With GGA-PBEsol, we obtain for In4AlAs2Sb3 in R3m a volume of 30.9 Å^3/atom.
With GGA-PBE, we obtain for MnFePtPd in Pmmm a mean density of states in a window of roughly ±0.4 eV centred on EF of 0.796 states/eV per atom and a largest local magnetic moment (spin contribution) of 3.349 Bohr magnetons.
Calculations on SrAg4AsSb in R3m (-2.4% uniaxial strain along [0001], other dimensions held) with PET-OMAD-S (machine-learned potential) yield a strain-induced change in total energy of 3.305 meV per atom and a σ (uniaxial, tension positive) of -2.136 GPa.
With r2SCAN+D3(BJ), we obtain for Zn4SiGe3N8 in P1 (+1.2% uniaxial strain along [010]) a volume of 11.6 Å^3/atom.
Calculations on MoSSe in P-3m1 (-1.5% biaxial strain in the (0001) plane) with GFN1-xTB (tight binding) (remark: doubtful: it relaxed to a cell whose proportions differ from the given one's by over 8%) yield a strain-induced change in total energy of 4.646 meV per atom and a half-trace of the in-plane stress tensor (compression negative) of -2.657 GPa.
Calculations on WMo3Ru12 in Pmm2 (-2% uniaxial strain along [001]) with GGA-PBEsol yield a unit cell dimension a of 4.330 Å, a lattice constant b of 5.481 Å, a cell length c of 9.226 Å, a density of 12.78 g/cc, an average distance from each atom to its closest neighbor of 2.665 Å and a d_min(W–first shell) of 2.674 Å.
Calculations on PdNi3GeSi in Pmma with PET-OMat-S (machine-learned potential) yield a Hill shear modulus of 57.23 GPa, a Hill Young's modulus EH of 154.6 GPa, a Voigt-Reuss-Hill Poisson ratio ν_VRH of 0.351, an aggregate compressional wave velocity VP of 5.432 km s⁻¹, a shear sound speed (polycrystalline) of 2.603 km s⁻¹ and a ΘD (elastic) of 374.9 K.
With GGA-PBE, we obtain for Hf4Zr3Sn in Pmm2 (-1% uniaxial strain along [010]) a calculated E_gap of 0.00 eV.
Calculations on Bi2Sb2P3I3 in Cm (+1% biaxial strain in the (001) plane) with PBE+D3(BJ) yield a mean density of states in a window of roughly ±0.2 eV centred on EF of 0.348 states/eV per atom, a strain-induced change in total energy of 0.954 meV per atom and a half-trace of the in-plane stress tensor (compression negative) of 0.411 GPa.
With LDA, we obtain for Mo2CoNi in Pmmm (on the lattice of Fe2CoNi) a mean density of states in a window of roughly ±0.2 eV centred on EF of 0.615 states/eV per atom.
Calculations on ScHf2Nb in Pmm2 (-3% biaxial strain in the (001) plane) with SevenNet-0 (machine-learned potential) (remark: doubtful: it relaxed to a cell whose proportions differ from the given one's by over 8%) yield a volume of 21.4 Å^3/atom.
With GGA-PBE, we obtain for Au5Ag in P2/m (-1.2% biaxial strain in the (001) plane) a unit cell dimension a of 5.002 Å, a lattice constant b of 2.924 Å, a cell length c of 7.288 Å, a density of 17.02 g/cc, an average distance from each atom to its closest neighbor of 2.896 Å and a d_min(Ag–first shell) of 2.897 Å.
With Stillinger-Weber (force field), we obtain for Cd2ZnTe3 in Cm a Hill shear modulus of 20.58 GPa, a Hill Young's modulus EH of 53.78 GPa, a Voigt-Reuss-Hill Poisson ratio ν_VRH of 0.307, an aggregate compressional wave velocity VP of 3.563 km s⁻¹, a shear sound speed (polycrystalline) of 1.880 km s⁻¹ and a ΘD (elastic) of 197.1 K.
With GGA-PBE, we obtain for Hf4SSe6Te in P3m1 (+3% uniaxial strain along [1-100]) a mean density of states in a window of roughly ±0.4 eV centred on EF of 0.118 states/eV per atom.
Calculations on HfNiSn half-Heusler with PET-OMat-S (machine-learned potential) (remark: without LO-TO splitting) yield a highest phonon wavenumber at q = 0 (without LO–TO splitting) of 221 cm^-1.
Calculations on HfSnTe3S in Pm (+3% shear strain between [010] and [100]) with r2SCAN+D3(BJ) yield an average distance from each atom to its closest neighbor of 2.717 Å, a d_min(Sn–first shell) of 2.812 Å and a maximum distance from Sn to its first-shell neighbors of 3.320 Å.
With PBE0@PBE, we obtain for HfSSe in P3m1 (+0.5% biaxial strain in the (0001) plane) a calculated E_gap of 2.09 eV.
With GGA-PBE, we obtain for Sc3InN4 in P-43m (remark: without LO-TO splitting) a highest phonon wavenumber at q = 0 (without LO–TO splitting) of 603 cm^-1.
Calculations on wurtzite SiGe in P63mc with GFN1-xTB (tight binding) yield an energy relative to the Cm phase of 31.60 meV per atom.
Measurements on GaAs (F-43m) find a volume of 22.59 Å³/atom (diffraction). With GFN1-xTB (tight binding), we obtain for NaCl-type GaAs a volume of 19.7 Å^3/atom.
With MACE-MPA-0 (machine-learned potential), we obtain for TaNb2WC2 in P3m1 (-2% biaxial strain in the (0001) plane) a strain-induced change in total energy of 17.70 meV per atom and a half-trace of the in-plane stress tensor (compression negative) of -10.86 GPa.
Calculations on MgZnO2 in P3m1 with PBE+U yield a volume of 11.9 Å^3/atom.
With PET-OMat-S (machine-learned potential), we obtain for TiCuNiAl in P4mm a Hill shear modulus of 30.49 GPa, a Hill Young's modulus EH of 85.02 GPa, a stiffness matrix element C11 of 137.0 GPa, a stiffness matrix element C12 of 134.4 GPa, a stiffness matrix element C13 of 126.0 GPa and a stiffness matrix element C33 of 164.6 GPa.
In the lab, Ga2AlN3 (alloy, P63mc) shows a band gap of 4.09 eV (film, photoluminescence peak). Calculations on Ga2AlN3 in I-4m2 with GW (G0W0 from PBE) yield a calculated E_gap of 3.81 eV.